According to PET-OMat-S (machine-learned potential), orthorhombic In₂GaP₂As in Immm has a formation energy of 0.02 eV/atom.
At the PBE+U level, rhombohedral cobalt titanium vanadium oxide (CoTi₂VO₆) in R3 shows a largest spin moment on one atom of 2.670 μB.
According to DFT (PBEsol), orthorhombic BeCd₃Se₂Te₂ in Pmm2 has a hole mass (harmonic mean over directions) of 0.177 m_e and a median energy of the optical transitions of 4.535 eV.
According to PET-MAD-S 1.6 (machine-learned potential), monoclinic Sr₂Ca₂Mg₂P₂BiSb in Cm has a volume of 28.9 Å³/atom.
At the DFT (r2SCAN) level, NiAl2 in C2/m (+1.5% biaxial strain in the (100) plane) shows a density of states within about 0.2 eV of the Fermi level of 0.370 states/eV per atom, an energy relative to the unstrained cell of 4.610 meV/atom and a mean in-plane stress, positive in tension of 3.731 GPa.
According to LAK, Na2ScBiSe2S2 in P2/m (+1.5% biaxial strain in the (001) plane) has a hole mass (harmonic mean over directions) of 0.455 m_e and a median energy of the optical transitions of 4.821 eV.
At the DFT (r2SCAN) level, tetragonal cesium sodium bismuth selenide (CsNa₂BiSe₄) in I4̄2m shows an elastic constant C33 of 20.12 GPa, an elastic constant C44 of 6.33 GPa, a Poisson's ratio (Hill average) of 0.312, a longitudinal speed of sound in a polycrystal of 2.591 km/s, a transverse speed of sound in a polycrystal of 1.353 km/s and an elastic Debye temperature of 138.0 K.
At the DFT (r2SCAN) level, trigonal ordered SrCd₀.₅Zn₀.₅OTe in P3m1 shows a bulk modulus of 50 GPa.
At the DFT (PBEsol) level, tetragonal Ni₃Ga intermetallic in I4/mmm shows a bulk modulus of 207 GPa.
At the PET-OMat-S (machine-learned potential) level, cubic CuAl intermetallic in Pm3̄m shows an energy relative to the Cmcm structure of 17.26 meV/atom.
At the rVV10 level, monoclinic GaNCl in C2/m (remark: doubtful) shows an electron effective mass of 1.15 m_e.
At the DFT (PBEsol) level, tetragonal manganese platinum phosphide (MnPtP) in P4/nmm shows a magnetic moment of 0.68 μB/atom.
According to DFT (LDA), monoclinic C₂H₈IN in C2/m (at 1.5 GPa) has an electron effective mass of 0.78 m_e.
At the DFT (PBEsol) level, monoclinic Co₄Pt₅Ni intermetallic in P2/m shows a volume of 12.9 Å³/atom.
According to r2SCAN+rVV10, AgBiTe2 in R-3m (started as R-3m) has a volume of 29.1 Å³/atom. Experiment gives AgBiTe2 (P-3m1) a volume of 29.89 Å³/atom (diffraction).
According to PBEsol+SOC, rock-salt yttrium monoselenide (+1.6% uniaxial strain along [001], other dimensions held) has a density of states within about 0.2 eV of the Fermi level of 0.526 states/eV per atom and a mean Fermi velocity of 7.944 10⁵ m/s.